DFT results

Cr4ZnSiC2 (space group P-6m2) (+1.6% biaxial strain in the (0001) plane) was studied in PBEsol, where its N(E) within ~0.2 eV of EF equals 0.715 states/eV per atom, its energy difference ΔE with respect to the unstrained lattice equals 5.175 meV/atom and its average in-plane stress (tensile positive) equals 5.391 GPa.
In experiments on Si (Fd-3m), the volume is 20.02 Å³/atom (300 K, diffraction). Within LDA, c-Si is found to have a volume per atom of 20 Å^3/atom.
Within PBEsol, the magnesium cadmium antimonide Mg3Cd3Sb4 (space group P-42m) (at 1.5 GPa) is found to have a volume per atom of 28 Å^3/atom.
Within GFN1-xTB (tight binding), SiGe15 (space group P3m1) (+2% biaxial strain in the (0001) plane, other dimensions held) is found to have an energy difference ΔE with respect to the unstrained lattice of 9.459 meV/atom and an average in-plane stress (tensile positive) of 2.954 GPa.
In the lab, unstrained Rb2PtC2 (P-3m1) shows a highest zone-centre phonon of 1833 cm⁻¹ (powder, Raman). the rubidium platinum carbide Rb2PtC2 (space group P-3m1) (on the lattice of Cs2PtC2) was studied in PBEsol (remark: without LO-TO splitting), where its maximum zone-center phonon frequency (no LO-TO splitting) equals 1775 1/cm.
Within r²SCAN, the lead zirconium titanium oxide Pb3Zr2TiO9 (space group Amm2) (-4.5% biaxial strain in the (100) plane, other dimensions held) is found to have a calculated bandgap energy of 3.1 eV.
Within TPSS, ZrPt6Si6 (space group P6/mmm) (remark: doubtful: it includes the strain energy of another functional's geometry) is found to have a formation enthalpy of -0.4 eV atom⁻¹.
Experiment gives ZrO2 (Fm-3m) a band gap of 5.8 eV (cubic fluorite, indirect). Within PBEsol0, c-ZrO2 is found to have a calculated bandgap energy of 5.7 eV.
Within MACE-MPA-0 (machine-learned potential), intermetallic Ag3Cu3Sn2 (space group Pmm2) (remark: without LO-TO splitting) is found to have a maximum zone-center phonon frequency (no LO-TO splitting) of 163 1/cm.
In the lab, InAs (F-43m) shows a shear modulus of 30.5 GPa (isotropic average) and a Young's modulus of 74 GPa. rocksalt InAs (space group Fm-3m) was studied in r²SCAN, where its N(E) within ~0.2 eV of EF equals 0.538 states/eV per atom, its average vF equals 7.888 10⁵ m/s, its Voigt–Reuss–Hill shear modulus equals 32.52 GPa, its VRH-averaged elastic modulus E equals 84.85 GPa, its elastic stiffness constant C11 equals 146.9 GPa and its elastic stiffness constant C12 equals 35.13 GPa.
Within WC, Ni2PCl (space group P-4m2) (+3% biaxial strain in the (001) plane, other dimensions held) is found to have a lowest q = 0 optical phonon frequency ν_opt (minus sign if imaginary) of 108.2 1/cm.
Ga6In6TeS2Se9 (space group P31m) was studied in HSE06@PBE, where its calculated bandgap energy equals 1.2 eV.
6H-GeC (started as P63mc) was studied in LDA, where its relative total energy (P63/mmc phase taken as zero) equals -557.4 meV/atom.
intermetallic SnAl2 (space group Immm) (+1.6% biaxial strain in the (010) plane) was studied in PBE (remark: doubtful), where its energy difference ΔE with respect to the unstrained lattice equals 3.099 meV/atom.
ZnSiN2 (space group R-3m) was studied in PBE+D3(BJ), where its formation enthalpy equals -0.7 eV atom⁻¹.
When Ga2AlN3 (alloy, P63mc) is measured, the band gap is 4.09 eV (film, photoluminescence peak). Within HSE06@PBE, the gallium aluminum nitride Ga2AlN3 (space group Immm) (-2% uniaxial strain along [100]) is found to have a calculated direct gap Eg,dir of 2.751 eV.
Within PBE, Zr3GeO8 (space group I-42m) (+2.4% biaxial strain in the (001) plane, other dimensions held) is found to have a calculated direct gap Eg,dir of 3.973 eV.
Within PBEsol, MgRbBO3 (space group P6_3/mmc) (remark: without LO-TO splitting) is found to have a maximum zone-center phonon frequency (no LO-TO splitting) of 1130 1/cm.
Measurements on PbBaSi2O6 (Cmcm) find a volume of 15.51 Å³/atom (296 K, diffraction). Within PBEsol, PbBaSi2O6 (space group Amm2) is found to have a volume per atom of 14 Å^3/atom.
In the lab, unstrained TiSi (Pnma) shows a density of 4.21 g/cm³ (X-ray). Within PBE, the titanium silicide TiSi (space group Cmmm) (+1% uniaxial strain along [001]) is found to have a lattice parameter a of 3.630 angstrom, a lattice constant b of 4.196 angstrom, a length of lattice vector c of 3.839 angstrom, a calculated density of 4.313 g/cm³, a mean nearest-neighbour distance of 2.642 angstrom and a minimum first-shell coordination distance d_min of Si of 2.642 angstrom.
Within PBE, Na4CoPd (space group Fmmm) is found to have a lattice parameter a of 4.472 angstrom, a lattice constant b of 10.54 angstrom and a length of lattice vector c of 23.25 angstrom.
MgCdC12 (space group P6/mmm) (at 15 GPa) was studied in PET-MAD-S 1.6 (machine-learned potential), where its volume per atom equals 10 Å^3/atom.
the zinc sulfide ZnS (space group P3m1) (+2.4% uniaxial strain along [1-100], other dimensions held) was studied in PBEsol, where its energy difference ΔE with respect to the unstrained lattice equals 3.964 meV/atom and its uniaxial stress σ (positive in tension) equals 2.975 GPa.
Within r²SCAN, the hafnium zirconium niobium oxide HfZr2NbO8 (space group P-4m2) (at 4 GPa) (remark: doubtful) is found to have a N(E) within ~0.4 eV of EF of 0.248 states/eV per atom.